Simulation summary

1. Fr2TlTaO4 (Imm2), Vac_{O}^{0} defect (5-fold site), 32-atom supercell: r2SCAN0 (remark: doubtful) calculated widest gap near the Fermi level 3.028 eV
2. rutile MgF2 (P42/mnm): PBEsol calculated widest gap near the Fermi level 6.891 eV, calculated gap between filled and empty levels 6.891 eV; vs lab value: optical gap 11.8 eV (single crystal)
3. In4Ga3AlP8 (Pm): r2SCAN+D3(BJ)-ATM calculated widest gap near the Fermi level 1.409 eV, calculated gap between filled and empty levels 1.409 eV
4. Ga8P7As (Fmm2), Se_{P} defect (site 3 of 3), 1-in-14 replacement: PBEsol calculated widest gap near the Fermi level 1.220 eV, calculated gap between filled and empty levels 0.000 eV
5. scheelite LaNbO4, As_{Nb} defect, 12.5% As doping: HSE06 calculated widest gap near the Fermi level 5.876 eV, calculated gap between filled and empty levels 5.876 eV; vs lab value: undoped LaNbO4 (monoclinic fergusonite, C2/c): band gap 4.35 eV (powder, UV-vis diffuse reflectance)
6. Cd4HgS4Se (P1), Al_{Cd} defect (site 1 of 4), 1-in-12 replacement: HSE06 calculated widest gap near the Fermi level 1.318 eV, calculated gap between filled and empty levels 0.000 eV
7. Zn2SiO5 (Cm), Al_{Zn} defect, 1-in-8 replacement: HSE06 calculated widest gap near the Fermi level 3.538 eV, calculated gap between filled and empty levels 3.538 eV, net spin moment of the cell 1 μB, largest spin moment on one atom 0.501 μB
8. Na2CdSiSe4 (I-42m): HSE06 calculated widest gap near the Fermi level 2.752 eV, calculated gap between filled and empty levels 2.752 eV
9. Sn2OF5 (C2/m), N_{O} defect, 1-in-4 replacement: RS-DDH (remark: doubtful: the run may have ended in a false, metastable or unconverged electronic or spin state) calculated widest gap near the Fermi level 2.473 eV, calculated gap between filled and empty levels 0.000 eV, largest spin moment on one atom 0.185 μB
10. In5GaP6 (Cm), neutral In vacancy (site 4 of 5), 36-atom cell: HISS (remark: doubtful: the moment doesn't fit the electron count, so bands are partly filled on this k-mesh) calculated widest gap near the Fermi level 0.570 eV, calculated gap between filled and empty levels 0.000 eV, net spin moment of the cell 2 μB, largest spin moment on one atom 0.522 μB
11. SrLaCuTe3 (P-1), Cu_{La}^{0} defect, 36-atom supercell: RS-DDH (remark: doubtful: the moment doesn't fit the electron count, so bands are partly filled on this k-mesh) calculated widest gap near the Fermi level 0.690 eV, calculated gap between filled and empty levels 0.000 eV, net spin moment of the cell 1 μB, largest spin moment on one atom 0.181 μB
12. CaV2O5 (P21/m), Na_{Ca} defect, 1-in-4 replacement: HSE06 (remark: doubtful) calculated widest gap near the Fermi level 2.369 eV, net spin moment of the cell 0.000 μB, largest spin moment on one atom 0.999 μB
13. CaMg5P4 (P-3m1), Vac_{P}^{0} defect (next to 7 Mg), 40-atom supercell: HSE06 (remark: doubtful) calculated widest gap near the Fermi level 0.986 eV, net spin moment of the cell 0.500 μB, largest spin moment on one atom 0.017 μB
14. Cs2Hg3I8 (P1): HSE06 calculated widest gap near the Fermi level 2.817 eV, calculated gap between filled and empty levels 2.817 eV
15. Na3AuO2 (P42/mnm), Mg_{Au} defect, 1-in-8 replacement: r2SCANh calculated widest gap near the Fermi level 1.366 eV, calculated gap between filled and empty levels 0.876 eV, net spin moment of the cell 1 μB, largest spin moment on one atom 0.041 μB
16. Y2TaNbO8 (Cm), vanadium-for-Ta substitution, 1-in-4 replacement: vdW-DF-C09 calculated widest gap near the Fermi level 2.935 eV, calculated gap between filled and empty levels 2.935 eV
17. Sr4OCl6 (P63mc), He_{i}^{0} defect, 44-atom supercell: DD-r2SCANH calculated widest gap near the Fermi level 7.992 eV, calculated gap between filled and empty levels 7.992 eV
18. Sr2ScGaO5 (Cm), Pb_{Ga} defect, 1-in-4 replacement: GW (G₀W₀@r2SCAN) calculated widest gap near the Fermi level 2.067 eV, calculated gap between filled and empty levels 1.788 eV
19. hexagonal InN, Sb_{N} defect, 1-in-18 replacement: B1WC (remark: doubtful: the run may have ended in a false, metastable or unconverged electronic or spin state) calculated widest gap near the Fermi level 0.335 eV, calculated gap between filled and empty levels 0.335 eV; vs lab value: undoped InN (P63mc): band gap 0.7 eV (approximate)
20. cotunnite HfO2 (Pnma), Pd substituting for Hf, 1 in 8: r2SCAN+D3(BJ)-ATM (remark: doubtful) calculated widest gap near the Fermi level 2.202 eV; vs lab value: undoped HfO2 (phase not stated): band gap 6.0 eV
21. TlBC4N4 (C2/c): DD-RSH-CAM calculated widest gap near the Fermi level 8.015 eV, calculated gap between filled and empty levels 8.015 eV
22. MgCd3Zn2O6 (Pm): DSH calculated widest gap near the Fermi level 2.357 eV, calculated gap between filled and empty levels 2.357 eV
23. Mg2Cd2Se3Te (Cm): PBEsol calculated widest gap near the Fermi level 1.045 eV, calculated gap between filled and empty levels 1.045 eV
24. Ba2InTaO6 (Fm-3m), Ca_{Ba} defect, 12.5% Ca doping: r2SCANh calculated widest gap near the Fermi level 5.585 eV, calculated gap between filled and empty levels 5.585 eV
25. Al2PAs (Pca21), S_{As} defect, 1-in-8 replacement: DD-RSH-CAM calculated widest gap near the Fermi level 0.522 eV, calculated gap between filled and empty levels 0.434 eV, net spin moment of the cell 1 μB, largest spin moment on one atom 0.099 μB
26. MgCd2Hg2Te5 (Cm), In substituting for Cd (site 2 of 2), 1 in 6: HSE06 calculated widest gap near the Fermi level 0.573 eV, calculated gap between filled and empty levels 0.000 eV
27. stillwellite-type SrBPO5, He_{i}^{0} defect, 24-atom supercell: r²SCAN calculated widest gap near the Fermi level 6.699 eV, calculated gap between filled and empty levels 6.699 eV
28. β-TaNO, P_{N} defect, 6.25% P doping: r2SCAN+rVV10 (remark: doubtful: the cell isn't fully relaxed) calculated widest gap near the Fermi level 1.525 eV, calculated gap between filled and empty levels 1.525 eV; vs lab value: undoped TaNO (P21/c): band gap 2.5 eV (approximate value)
29. α-CuGaO2, vanadium-for-Ga substitution, 25% V doping: mBEEF calculated widest gap near the Fermi level 0.634 eV, calculated gap between filled and empty levels 0.634 eV; vs lab value: undoped CuGaO2 (R-3m): band gap 2.55 eV (powder, optical absorption)
30. MgCd5S2Se4 (R3), In_{Cd} defect (next to 1 S and 3 Se), 1-in-10 replacement: LDA (remark: doubtful: the moment doesn't fit the electron count, so bands are partly filled on this k-mesh) calculated widest gap near the Fermi level 0.591 eV, calculated gap between filled and empty levels 0.000 eV
31. Ga4GeSb2Se (I-42m): HSE06 calculated widest gap near the Fermi level 0.758 eV, calculated gap between filled and empty levels 0.758 eV
32. Zn2SiF8 (C2/m), Cl substituting for F (2-fold site), 1 in 24: HSE06 calculated widest gap near the Fermi level 6.172 eV, calculated gap between filled and empty levels 6.172 eV